First-principles data

Measurements on Au1 Cu1 Sn2 (P-3m1) find a = 4.26, c = 5.269 Å (single crystal, X-ray diffraction). According to DFT-PBEsol, Au1 Cu1 Sn2 in P3̄m1, trigonal has a lattice constant a of 4.232 angstrom, a c-axis length of 5.238 angstrom, a ρ of 10.17 g/cm^3, an average nearest-neighbor distance of 2.670 angstrom and a minimum interatomic distance of 2.619 angstrom.

At the DFT-PBEsol level, Ge4 Nb1 Ti1 in F222, orthorhombic shows a formation energy per atom of -0.49 eV/atom.

In the lab, undoped KTaO3 (cubic perovskite, Pm-3m) shows a band gap of 3.57 eV (electroreflectance). At the DFT-r2SCAN level, the N(O) defect in cubic perovskite KTaO₃ (dopant: N, 16.7%) shows a computed max. energy gap near E_F of 0.886 eV and a computed energy of the lowest unoccupied state relative to the highest occupied state of 0.000 eV.

At the DFT-PBE level, the I(Te) defect in a sheet of Se1 Te1 Ti1 (1 of 12 replaced) shows a substitution energy of -0.25 eV.

At the vdW-DF-cx level, a two-dimensional crystal of Bi1 Sb5 Te9 in Cm, monoclinic (2L) shows an ionisation energy of 4.93 eV.

At the SevenNet-l3i5+D3(BJ) (machine-learned potential) level, Sc2AsPO8 in I-4m2 shows a bulk modulus of 159 GPa.

According to DFT-PBEsol, the neutral V(N) defect (next to 1 Hf and 5 Ti) in ordered Hf₀.₂Ti₀.₈N in C2/m, monoclinic (calculated in a cell of 30 atoms) has a density of states within about 0.4 eV of the Fermi energy of 0.409 states/eV per atom.

At the DFT-PBEsol level, the (112̄0) face of Al1 As3 Ga2 in P3m1, trigonal (8.0 Å slab) shows a computed band gap of 0.97 eV.

At the DFT-PBEsol level, Cr1 Mo1 N4 W2 in Cm, monoclinic shows a minimum interatomic distance of 2.049 angstrom.

According to DFT-PBE, the (001) face of rock-salt LiH (10.1 Å slab) has an ionisation energy of 4.09 eV.

At the PBE+D3 level, the (010) face of Ge1 N4 Si2 in P2₁/m, monoclinic (7.5 Å slab) shows an ionisation energy of 5.84 eV.

At the DFT-PBE level, Ge1 Mg2 N4 Sn1 in Pc, monoclinic shows a directional harmonic mean hole mass ⟨1/m_h*⟩⁻¹ of 0.513 m_0.

At the PET-OMat-S (machine-learned potential) level, Co9 Nb1 Ta2 in P3̄m1, trigonal shows a lowest zone-centre optic mode frequency (negative when imaginary) of 93.87 cm⁻¹.

At the DFT-PBE level, the (001) face of Ag2 Ba1 S4 Sn1 in I222, orthorhombic (12.5 Å slab) shows a surface energy σ of 0.22 J/m².

At the PW91 level, the neutral Si(Ge) defect (next to 6 Co and 3 Ti) in Co3 Ge2 Si1 Ti3 in P3, trigonal (calculated in a cell of 27 atoms) shows a density of states within about 0.4 eV of the Fermi energy of 0.742 states/eV per atom.

According to DFT-r2SCAN, the (001) face of Co3 Ir2 in Immm, orthorhombic (6.5 Å slab) has an E_vac − E_F of 4.91 eV.